Simulation summary

crystal & space group & experiment & theory & volume [Å³ per atom] \\
\hline
wurtzite InP & P63mc & InP (F-43m): volume = 25.27 Å³/atom (diffraction) & PET-MAD-S 1.6 (machine-learned potential) & 25.7 \\
In4GaSb3As2 & Cm & - & DFT-PBEsol & 30.7 \\